Calculated properties

r2SCAN predicts that Mn$_4$Se$_5$ (C2/m) has a density of 5.37 g/cm³, an energy relative to the most stable decomposition products of 30 meV per atom, a cohesive energy (E$_{coh}$) of 3.66 eV/atom and a density of states at the Fermi level of 0.32 per eV per atom.
r2SCAN gives U$_2$PtC$_2$ (I4/mmm) an energy release (−ΔE) for reaction with water ice of 3.05 eV per molecule.
r²SCAN+U gives Cr1 O6 Te1 Yb1 (P$\bar{3}$1c) a V/N of 12 Å^3/atom.
r²SCAN+U predicts that Tl$_3$FeF$_6$ (Fm$\bar{3}$m) has a formation energy of -2.2 eV/atom.
r2SCAN gives LuNiP (P6$_3$/mmc) a density of 9.23 g/cm³, an energy relative to the most stable decomposition products of -73 meV per atom, a cohesive energy (E$_{coh}$) of 5.41 eV/atom and a density of states at the Fermi level of 0.38 per eV per atom.
r2SCAN predicts that CaCdCr$_4$Te$_8$ (F$\bar{4}$3m) has a net spin moment of 0.9 μB per atom.
r²SCAN+rVV10 predicts that Ba$_2$CdTe$_2$Cl$_2$ (P$\bar{4}$m2) has a formation energy of -2.0 eV/atom.
r²SCAN+rVV10 gives Rb$_2$HfO$_3$ (Cmcm) a density of 5.81 g/cm³, an energy relative to the most stable decomposition products of -46 meV per atom and a cohesive energy (E$_{coh}$) of 5.56 eV/atom.
r2SCAN gives Ti$_2$Re (I4/mmm) a bulk elastic modulus of 166 GPa.
r²SCAN+rVV10 gives Mn2PCl (P4mm) a net spin moment of 0.0 μB per atom.
r2SCAN gives CaMg$_2$As$_2$ (P$\bar{3}$m1) a density of 3.40 g/cm³, an energy relative to the most stable decomposition products of -107 meV per atom and a cohesive energy (E$_{coh}$) of 3.39 eV/atom. As measured, it has a density of 3.4 g/cm³ (Al2CaSi2 type, X-ray density).
r2SCAN predicts that Sc2Ta3N5 (P-6m2) has a density of 10.89 g/cm³, an energy relative to the most stable decomposition products of 9 meV per atom, a cohesive energy (E$_{coh}$) of 7.34 eV/atom and a density of states at the Fermi level of 0.014 per eV per atom.
r²SCAN+rVV10 predicts that K2Te3 (Pnma) has a V/N of 37 Å^3/atom. Experimentally, it has a volume of 38.32 Å³/atom (diffraction).
r²SCAN+rVV10 gives LiCuRuF$_6$ (C2) a formation energy of -2.2 eV/atom.
r2SCAN gives TlNbS$_3$ (P6$_3$mc) a density of 5.14 g/cm³, an energy relative to the most stable decomposition products of 83 meV per atom and a cohesive energy (E$_{coh}$) of 4.31 eV/atom.
r2SCAN gives Si$_9$P$_4$H$_{18}$ (R3) a net spin moment of 0.0 μB per atom.
PET-MAD corrected by r²SCAN gives gallium vanadate (GaVO$_4$) (Fd$\bar{3}$m) (temperature: 1200) a magnitude of the mean linear thermal expansion coefficient from 300 to 1200 K of 8.8 ×10⁻⁶ K⁻¹.
r²SCAN+U predicts that CaLu$_4$CoO$_8$ (Pmc2$_1$) has a calculated band-gap energy of 3.1 eV.
HSEsol predicts that LaCuSe$_2$ (P2$_1$/c) has a net spin moment of 0.0 μB per atom.
r2SCAN gives Cs2AuSn (F-43m) (no spin) a calculated band-gap energy of 1.2 eV.
r2SCAN predicts that NaMnGe (P4/nmm) has a maximum atomic magnetic moment μ$_{max}$ of 3.91 μ_B, a μ$_{0M}$ of 0.70 T, a magnitude of the spin polarization at the Fermi level of 12 % and an E(lowest non-FM order) − E(FM) of 16 meV per magnetic atom.
r²SCAN+U predicts that NaZnFeF$_6$ (P$\bar{3}$1c) has a density of 4.07 g/cm³.
HSE06 gives Pb$_3$(CO$_3$)$_2$F$_2$ (Cm) a calculated band-gap energy of 5.0 eV.
r2SCAN gives K2P4O11 (C2) a formation energy of -2.3 eV/atom.
r2SCAN gives cobalt(III) phosphate (CoPO$_4$) (I$\bar{4}$) a V/N of 15 Å^3/atom.
r²SCAN+D4 predicts that IrW$_2$Te$_4$I$_3$ (P312) has a V/N of 30 Å^3/atom.
r²SCAN+rVV10 predicts that Rb2CuPdCl6 (P21) has a V/N of 26 Å^3/atom.
r2SCAN predicts that Ba(BrO3)2 (Fdd2) has an ε$_{elec}$ from r2SCAN of 2.78.
LAK gives Na$_5$Al$_2$P (P$\bar{6}$m2) a formation energy of -0.2 eV/atom.
r²SCAN+rVV10 predicts that TlPb2SbO4 (Pmm2) has a calculated band-gap energy of 1.3 eV.
LDA against the same mixture predicts that CaBeSi (P6$_3$/mmc) (compare: mixture) has a LDA decomposition energy (compound minus competing-phase mixture) of 50 meV per atom.
r2SCAN predicts that MnFeS2 (P-4m2) has a maximum atomic magnetic moment μ$_{max}$ of 4.08 μ_B, a μ$_{0M}$ of 0.14 T and an E(lowest non-FM order) − E(FM) of -296 meV per magnetic atom.